First-principles data

Formula; Symmetry; System; experiment; Theory; Remark; Result
LaNi2TaO6; R3; -; -; HSE; -; "elastic tensor component C33 195.3 GPa; elastic tensor component C44 59.87 GPa; maximum site-projected spin moment 1.717 Bohr magnetons; polycrystalline Poisson's ratio ν (Hill average) 0.312; longitudinal sound velocity vl (polycrystalline) 5.510 km s⁻¹; aggregate shear-wave velocity VS 2.881 km s⁻¹"
rhombohedral Ba₈InN₄; R3̄m; -; -; GGA-PBEsol; -; average volume per atom 34 Å^3/atom
hexagonal HfRuSi; P6̄2m; -; -; DFT-LDA; -; DOS within ~0.2 eV of EF 0.431 states/eV per atom
monoclinic C₄H₁₀N₂S₄; P2₁/c; -; -; HSE06+D3(BJ); -; formation enthalpy -0.2 eV/atom
monoclinic AgSn₂Bi; P2₁/m; -; -; OFR2; -; DOS within ~0.2 eV of EF 0.451 states/eV per atom
tetragonal TiCo₈; I4/mmm; uniaxially strained by -0.8% along [001]; -; MEAM (force field); -; average volume per atom 11 Å^3/atom
triclinic C₄N₅S₃; P1̄; -; volume = 13.91 Å³/atom (293 K, diffraction); rVV10; -; average volume per atom 14 Å^3/atom
cubic Co₃PtAl₄; Im3̄m; -; -; GGA-PBEsol; -; average volume per atom 12 Å^3/atom
AgInSn; F-43m; -; -; GGA-PBEsol; -; "DOS within ~0.2 eV of EF 0.370 states/eV per atom; ⟨vF⟩ 9.553 10⁵ m/s; elastic tensor component C11 53.09 GPa; elastic tensor component C12 57.56 GPa; elastic tensor component C44 -6.14 GPa"
L12 FePt₃; Pm3̄m; uniaxially strained by +0.8% along [111]; unstrained FePt3 (disordered fcc, Fm-3m): saturation moment per atom = 1 μB (disordered by cold working, low temperature); mBEEF; not the ground state; net magnetization 1.1 μ_B/atom
triclinic C₄₈H₂₆N₂₀; P1̄; under 1.5 GPa; -; HISS; doubtful: the gap is so narrow that the bands may be crossed or inverted; calculated band gap Eg 0.1 eV
Hf5TaAg2; P-4m2; -1.2% uniaxial strain along [001]; -; r²SCAN+SOC; -; DOS within ~0.2 eV of EF 0.881 states/eV per atom
monoclinic SnGeSi₄N₈; Pm; uniaxially strained by -1% along [100]; -; r²SCAN; -; average electron effective mass 0.44 m_0
CoCu4Al5; C2/m; -; -; MACE-MPA-0 (machine-learned potential); without LO-TO splitting; highest Γ-point phonon frequency 376 cm^-1
tetragonal Au₂NiSn; P4/nmm; -; -; GGA-PBEsol; -; formation enthalpy -0.1 eV/atom
SnGaCl5; Immm; -; -; r²SCAN; -; formation enthalpy -1.1 eV/atom
monoclinic ScBr₂I; C2/m; -; -; vdW-DF; doubtful; hole eff. mass (directional harmonic avg.) 2.025 m_0
monoclinic Sr₅LaN₄; C2/m; -; -; OFR2; doubtful: the average over energy may be far from the value at the Fermi level itself, and can even change the other way; DOS within ~0.2 eV of EF 0.327 states/eV per atom
quicklime (CaO); -; ε_biax = -2.4% in the (110) plane; -; HLE17; -; hole eff. mass (directional harmonic avg.) 1.056 m_0
trigonal Mg₂Zn₆S₅Se₃; P3m1; -; -; DFT-LDA; doubtful: it includes the strain energy of another functional's geometry; formation enthalpy -0.9 eV/atom
cubic CuIn₄; Im3̄m; -; -; HSE; -; formation enthalpy 0.1 eV/atom
tetragonal Cs₃RbS₂; P4̄m2; -; -; r²SCAN+rVV10; -; formation enthalpy -1.3 eV/atom
tetragonal Fe₂CoPtNi₂; P4mm; -; -; GGA-PBEsol; -; "unit-cell parameter a 2.569 Å; c-axis lattice parameter 10.56 Å; density 11.51 g/cm^3; average distance from each atom to its closest neighbor 2.496 Å"
orthorhombic CoInAl₂; Cmcm; -; -; r²SCAN; -; "DOS within ~0.2 eV of EF 0.382 states/eV per atom; VRH shear modulus G 49.62 GPa; Young's modulus (Voigt–Reuss–Hill average) 128.8 GPa; polycrystalline Poisson's ratio ν (Hill average) 0.298; longitudinal sound velocity vl (polycrystalline) 5.385 km s⁻¹; aggregate shear-wave velocity VS 2.888 km s⁻¹"
monoclinic Pb₃Be₃S₂Se₄; Cm; uniaxially strained by -0.75% along [010]; -; GLLB-SC; -; hole eff. mass (directional harmonic avg.) 0.661 m_0
rhombohedral SrPdAs₂O₆; R3m; -; -; HSE; doubtful; hole eff. mass (directional harmonic avg.) 5.812 m_0
rhombohedral GeI₃; R3̄; -; -; HSE06+D3; -; "calculated minimum vertical band gap 3.006 eV; hole eff. mass (directional harmonic avg.) 1.440 m_0"
tetragonal Ru₂NiAl₂; I4mm; uniaxially strained by -2.4% along [001]; -; r²SCAN; -; ⟨ε⊥⟩ 0.934 %
orthorhombic MnRhNiIn; Pmmm; -; -; PBEsol+DMFT; -; "long-time d-shell moment in the paramagnet (maximum over sites) 3.827 Bohr magnetons; maximum instantaneous local moment of a d shell 3.935 Bohr magnetons"
rhombohedral Ta₂VFe₃; R3̄m; parallel spins; -; GGA-PBEsol; -; "DOS within ~0.2 eV of EF 1.298 states/eV per atom; spin polarization near the Fermi level -12.50 %; maximum site-projected spin moment 0.759 Bohr magnetons"
rhombohedral nickel carbide (Ni₃C); R3̄c; -; "a = 4.553, c = 12.92 Å (rhombohedral, hexagonal axes); Ni3C (trigonal, R-3c): density = 7.957 g/cm³"; r²SCAN; -; "unit-cell parameter a 4.557 Å; c-axis lattice parameter 12.84 Å; density 8.115 g/cm^3; average distance from each atom to its closest neighbor 1.871 Å"
monoclinic C₂I₄O₂Pt₂; C2/c; under 4 GPa; -; rVV10; -; hole eff. mass (directional harmonic avg.) 1.456 m_0